compound  symmetry  system  theory  result  measured
HfSnS3  Pnma  -  derived from HSE06, and from the study of doping limits (r2SCAN+rVV10, against HSE06's band edges)  doping-limit window width 1.65 eV  -
triclinic Pt(CH₅N)₂(C₅H₆ON₃)₂·4H₂O  P-1  -  r2SCAN+rVV10  magnetization M 0.0 Bohr magnetons per atom  -
triclinic B₁₁CrO₅₄S₁₂  P1  -  r2SCAN+rVV10  formation enthalpy -1.8 eV atom⁻¹  -
monoclinic divanadium pentoxide (V₂O₅)  C2/m  substitutional iron impurity at the vanadium site  the study of a defect (r2SCAN+rVV10, along one configuration coordinate)  FWHM of the defect emission band at 300 K 0.60 eV; Huang–Rhys parameter S of the defect center 10.9  -
Hf5Zn3  P4/mmm  (104) surface  r²SCAN  WF 4.3 eV  -
trigonal MgSe₅Zn₄  P3m1  -  r2SCAN+rVV10  V/N 23 Å³/atom  -
orthorhombic AlPdZr  Amm2  -  PBEsol  bulk modulus K 148 GPa  -
Mn2SiO4  Pnma  -  r2SCANh  V/N 11 Å³/atom  volume = 11.62 Å³/atom (diffraction)